First-principles data

formula, space group, case, method, remark, mean atomic volume [Å³/atom], measured
Li2HOCl, "Pnma, no. 62", (001)-plane biaxial strain: +2.4%, PET-OMAD-S (machine-learned potential), -, 14.8, -
Ga4N3P, "P3m1, no. 156", -, LDA, -, 13.1, -
In2GaP3, Imm2, +0.8% uniaxial strain along [010], PBEsol+D3, -, 23.3, -
Ni4GeSi3, "R3, no. 146", (10-10)-plane biaxial strain: +3%, PET-OMat-S (machine-learned potential), -, 12.2, -
ZnHgSeTe, "R3m, no. 160", -2% [0001] uniaxial strain, PW91, -, 29.1, -
SnZnO2, "P4mm, no. 99", -, PBE+D3(BJ), doubtful, 16.8, -
Ga4N3As, "Amm2, no. 38", at 1.5 GPa, GFN1-xTB (tight binding), -, 15.2, -
Cu2Ag2TeO6, "C2/m, no. 12", -, r²SCAN, -, 13.7, -
SnZnAsSb, "R3m, no. 160", +1% [1-100] uniaxial strain, PET-OMAD-S (machine-learned potential), -, 27.8, -
niobium monophosphide, "I41md, no. 109", -, PBE, -, 16.0, -
CoCr3Na4O8, "P2/m, no. 10", -, PBE+U, -, 10.4, -
In3GaO6, "Cm, no. 8", -, PBEsol, -, 12.7, -
boron monoarsenide, "P63/mmc, no. 194", -, GFN1-xTB (tight binding), doubtful: it relaxed to a cell whose proportions differ from the given one's by over 8%, 11.5, BAs (F-43m): volume 13.63 Å³/atom (diffraction)
Ga8Cu2Rh2Gd, "Fmmm, no. 69", -, PBE+U, -, 16.2, -
low-cristobalite aluminum orthophosphate, "C2221, no. 20", -, PBE, -, 15.7, "AlPO4 (P3221): volume 12.88 Å³/atom (298 K, diffraction)"
GaInAsSb, "R3m, no. 160", -, LDA, -, 27.8, -
CoSc3C4, "Immm, no. 71", -, MACE-MPA-0 (machine-learned potential), -, 11.1, "volume 11.11 Å³/atom (293 K, diffraction)"
Pd3CoGe2Si2, "Pm, no. 6", -, PET-OMat-S (machine-learned potential), -, 15.0, -
NiBaS2, "P4/nmm, no. 129", -2% [110] uniaxial strain, vdW-DF2, -, 23.5, unstrained NiBaS2 (P4/nmm): volume 21.82 Å³/atom (diffraction)
AlGaIn2O6, "Cm, no. 8", (100)-plane biaxial strain: -3.6%, PBEsol, -, 11.2, -
Al4Pt, "Ccce, no. 68", -, r²SCAN, -, 17.5, -
Ta2CaSrO6, "I-42m, no. 121", -, MACE-MPA-0 (machine-learned potential), -, 13.0, -
ZrOs2, P63/mmc, at 3 GPa, SevenNet-0 (machine-learned potential), -, 16.9, ZrOs2 (P63/mmc) at ambient pressure: volume 16.57 Å³/atom (diffraction)
V4TaHfN6, "P3m1, no. 156", -, SevenNet-0 (machine-learned potential), doubtful: it relaxed to a cell whose proportions differ from the given one's by over 8%, 9.4, -